Computed values

Q: What does PBEsol give for GaAl3N4 in Pm (+1.2% shear strain between [100] and [010])?
A: The hole conductivity effective mass (directional harmonic mean) is 0.877 m₀, the E_strain is 0.490 meV per atom and the shear stress is 1.244 GPa.

Task: estimate the PBEsol result for cubic perovskite lead metastannate (remark: doubtful).
Answer: hole conductivity effective mass (directional harmonic mean) 1.422 m₀

Task: estimate the PBEsol result for ordered W0.75Mo0.25O3 in I4mm (ε_biax = -0.75% in the (100) plane) (remark: doubtful).
Answer: hole conductivity effective mass (directional harmonic mean) 1.663 m₀

Q: What does rev-vdW-DF2 give for TlI-type tin monosulfide (uniaxial strain ε = +1.2% along [001])?
A: The hole conductivity effective mass (directional harmonic mean) is 0.130 m₀, the E_strain is 0.653 meV per atom and the uniaxial tensile stress (negative in compression) is 0.767 GPa.
Experiment gives unstrained SnS (orthorhombic, Pnma) a hole mass of 0.95 m_e (density-of-states).

Q: What does LDA give for cubic perovskite cesium lead bromide (pressure: 3 GPa)?
A: The hole conductivity effective mass (directional harmonic mean) is 0.091 m₀.
Experiment gives CsPbBr3 (Pnma) at ambient pressure a hole mass of 0.26 m_e (angle-resolved photoelectron spectroscopy).

Q: What does r2SCAN give for h-BN in P63/mmc (remark: doubtful)?
A: The hole conductivity effective mass (directional harmonic mean) is 0.990 m₀.

Q: What does PBE give for TiRuTe in F-43m?
A: The hole conductivity effective mass (directional harmonic mean) is 0.598 m₀, the G_H is 53.99 GPa, the modulus of elasticity (Hill average) is 144.2 GPa, the C11 is 219.9 GPa and the C12 is 109.6 GPa.

Q: What does rev-vdW-DF2 give for NbOCl3 in P42/mnm?
A: The hole conductivity effective mass (directional harmonic mean) is 1.759 m₀.

Q: What does PBE give for ordered YCl1.5Br1.5 in Pm (remark: doubtful)?
A: The hole conductivity effective mass (directional harmonic mean) is 1.983 m₀.

Q: What does r2SCAN give for LaBiAl2O6 in P-3m1?
A: The hole conductivity effective mass (directional harmonic mean) is 1.994 m₀.

Q: What does PBEsol give for SrAl2HfO6 in R32 (pressure: 4 GPa) (remark: doubtful)?
A: The hole conductivity effective mass (directional harmonic mean) is 1.042 m₀.

Q: What does PBEsol+SOC give for B1 magnesium selenide?
A: The hole conductivity effective mass (directional harmonic mean) is 0.330 m₀.

Q: What does PBE+D3(BJ) give for ordered InGa0.5Al0.5Se3 in Cm?
A: The hole conductivity effective mass (directional harmonic mean) is 0.584 m₀.

Task: estimate the PBE result for Zr3GeO8 in Pmmm.
Answer: hole conductivity effective mass (directional harmonic mean) 2.163 m₀, G_H 91.29 GPa, modulus of elasticity (Hill average) 236.4 GPa, Poisson's ratio (Hill) 0.295 and polycrystalline longitudinal elastic wave velocity v_l 7.690 km s⁻¹

Task: estimate the r²SCAN+rVV10 result for ordered CdSe0.25Te0.75 in Pmm2 (-4.5% biaxial strain parallel to (100), zero out-of-plane strain).
Answer: hole conductivity effective mass (directional harmonic mean) 0.227 m₀

Q: What does LDA give for monoclinic aluminum niobate (ε_biax = +4.5% in the (100) plane) (remark: doubtful)?
A: The hole conductivity effective mass (directional harmonic mean) is 3.744 m₀.

Q: What does PBEsol give for ordered ZnGa1.5Al0.5O4 in R-3m (ε_biax = -1.5% in the (0001) plane)?
A: The hole conductivity effective mass (directional harmonic mean) is 1.899 m₀, the E_strain is 6.078 meV per atom and the mean in-plane stress (negative in compression) is -6.197 GPa.

Task: estimate the r2SCAN result for Pb2AlBiO6 in Fm-3m (pressure: 12 GPa) (remark: doubtful).
Answer: hole conductivity effective mass (directional harmonic mean) 0.587 m₀

Task: estimate the r2SCAN result for ordered PbTi0.5Hf0.5O3 in P4/mmm.
Answer: hole conductivity effective mass (directional harmonic mean) 0.467 m₀

Q: What does PBEsol give for Ba2TiOF6 in Cc (uniaxial strain ε = -1.5% along [010]) (remark: doubtful)?
A: The hole conductivity effective mass (directional harmonic mean) is 1.521 m₀.

Task: estimate the r2SCAN result for tetragonal gamma-lithium aluminate (ε_biax = -1.6% in the (001) plane).
Answer: hole conductivity effective mass (directional harmonic mean) 2.493 m₀

Task: estimate the PBE+D3 result for CdI2-type MgI2 in P-3m1 (remark: doubtful).
Answer: hole conductivity effective mass (directional harmonic mean) 0.723 m₀

Task: estimate the PBEsol result for a free-standing 2D crystal of RbNbCl6.
Answer: hole conductivity effective mass (directional harmonic mean) 1.209 m₀

Task: estimate the PBEsol result for KZnSb in P63mc.
Answer: hole conductivity effective mass (directional harmonic mean) 0.108 m₀